DFT results

According to HSE06, Ag1 Nb1 O6 Te1 (space group P-31c, trigonal) has a theoretical band-gap energy of 2.02 eV.
At the HSE06 level, La3AmZr4O14 (space group R-3m) shows a theoretical band-gap energy of 3.48 eV.
According to HSE06, Cu1 F8 H2 Rb1 (space group C2/m, monoclinic) has a theoretical band-gap energy of 2.64 eV.
According to r2SCAN, La2 Mn12 P7 (space group P-6, hexagonal) has a theoretical band-gap energy of 0.00 eV.
At the HSE06 level, La2 S5 Ti1 (space group Pnma, orthorhombic) shows a theoretical band-gap energy of 1.64 eV.
According to HSE06, Cs2 Ge1 O12 W3 (space group C2, monoclinic) has a theoretical band-gap energy of 4.15 eV.
At the HSE06 level, C10H11NO8Zn (space group P21, monoclinic) shows a theoretical band-gap energy of 3.68 eV.
According to r2SCAN, Na2 O11 Ta4 (space group R-3c, rhombohedral) has a theoretical band-gap energy of 4.01 eV. As measured, it has a band gap of 4.1 eV (powder, UV-vis diffuse reflectance).
According to HSE06, Cd2(C4O4)(OH)2 (space group Pbca, orthorhombic) has a theoretical band-gap energy of 3.54 eV.
According to r2SCAN+rVV10, Ag1 Cl5 K2 Pb1 (space group Cmc21, orthorhombic) has a theoretical band-gap energy of 3.18 eV.
At the r2SCAN+rVV10 level, RbKGeSe2S (space group C2/m) shows a theoretical band-gap energy of 2.10 eV.
At the HSE06 level, Bi1 Cs1 Se2 (space group R-3m, rhombohedral) shows a theoretical band-gap energy of 1.66 eV.
According to HSE06, Ba2 H6 Na1 Tc1 (space group Fm-3m, cubic) has a theoretical band-gap energy of 2.14 eV.
At the HSE06 level, Br2 Cl1 Ho1 (space group C2/m, monoclinic) (remark: 4f levels left out) shows a theoretical band-gap energy of 5.08 eV.
At the HSE06 level, B2 Ni4 O25 S6 (space group P-3, trigonal) shows a theoretical band-gap energy of 5.54 eV.
According to r2SCAN, Fr3Pt2O4 (space group Cmcm) has a theoretical band-gap energy of 0.24 eV.